Computed values

Q: What does LDA give for an isolated sheet of WMoTe4 (tungsten molybdenum telluride)?
A: The conduction band minimum below the vacuum level is 3.8 eV.

Q: What does AM05 give for Ti2WN3 in Immm?
A: The average DOS within approximately ±0.2 eV of the Fermi level is 0.434 states/eV per atom.

Q: What does LDA give for Li2TaNbO6 in C2/c (remark: doubtful: it includes the strain energy of another functional's geometry)?
A: The enthalpy of formation is -3.0 eV per atom.

Task: estimate the PBEsol result for B2 PdCu (remark: doubtful).
Answer: average DOS within approximately ±0.2 eV of the Fermi level 0.688 states/eV per atom

Q: What does GW (G₀W₀@LDA) give for CuAu-ordered InGaP2 in P-4m2, no. 115?
A: The calculated bandgap is 1.3 eV.
In experiments on InGaP2 (phase not stated), the band gap is 1.83 eV (p-type layer in tandem cell).

Task: estimate the PBEsol result for HfGeN2 in P4/mmm.
Answer: enthalpy of formation -0.7 eV per atom

Task: estimate the PET-MAD-S 1.6+D3(BJ) (machine-learned potential) result for silicon tetrabromide in P2_1/c, no. 14 (-0.75% uniaxial deformation along [001]).
Answer: mean atomic volume 33 Å3/atom
Experimentally, unstrained SiBr4 (P21/c) has a volume of 33.91 Å³/atom (147 K, diffraction).

Task: estimate the PBEsol result for TaSiC2 in P3m1, no. 156 (at 1.5 gigapascals).
Answer: relative volume change -0.700 %

Task: estimate the PBE result for lanthanum lutetium oxide in P2_1/m, no. 11 (remark: doubtful).
Answer: lattice parameter c 6.618 Å

Task: estimate the WC result for α-Sn in Fd-3m.
Answer: empirical Vickers hardness estimate 3.307 GPa, vL (polycrystal) 3.556 km s⁻¹, transverse sound velocity vt of the polycrystalline aggregate 1.964 km s⁻¹ and ΘD (elastic) 199.7 K
Experiment gives it a Debye temperature of 210 K (gray, calorimetric, low-temperature limit). Experiment gives Sn (I41/amd) a Vickers hardness of 5 kgf/mm² (typical value), a longitudinal speed of sound of 3380 m/s (293 K) and a transverse speed of sound of 1670 m/s (298 K, rolled).

Q: What does LDA give for Ga2B2N3P in Pmm2 (at 4 GPa)?
A: The average DOS within approximately ±0.2 eV of the Fermi level is 0.188 states/eV per atom.

Q: What does PBE+D3(BJ) give for MoCrO3S3 in Pm, no. 6?
A: The shortest S–neighbor distance in the first coordination shell is 2.000 Å and the first-shell S bond distance (max.) is 2.148 Å.

Task: estimate the PBE result for the Sc-Nb compound ScNb in R-3m, no. 166.
Answer: calculated density 5.604 g/cm3, avg. NN distance rNN 3.058 Å, a 3.058 Å, lattice parameter c 15.13 Å and ⟨d⟩ from the Sc site to its 12 NNs 3.068 Å

Task: estimate the vdW-DF-cx result for the Fe-Ni compound FeNi in R-3m, no. 166.
Answer: enthalpy of formation 0.0 eV per atom

Q: What does PET-OMat-S (machine-learned potential) give for CuPt-ordered InGaAs2?
A: The mean atomic volume is 27 Å3/atom.

Q: What does PET-OMat-S (machine-learned potential) give for Ag6Cl5I in Cmmm, no. 65?
A: The mean atomic volume is 23 Å3/atom.